TASK run on BeMgCd2Te4 (space group P-42m, #111) finished: electron band mass = 0.19 m₀
r²SCAN run on Ba2SrPbSe4 (space group P2/m, #10), +1.5% (001) biaxial strain finished: maximum first-shell Ba–neighbour separation r_max = 3.299 Å, (001) out-of-plane strain = -1.451 %
r2SCAN+SOC run on IrPb (space group P6_3/mmc, #194) finished: atomic volume = 21.0 A^3/atom [experiment: volume 19.21 Å³/atom (diffraction)]
HSE06 run on CsRb2InCl4 (space group P2/m) finished: atomic volume = 37.8 A^3/atom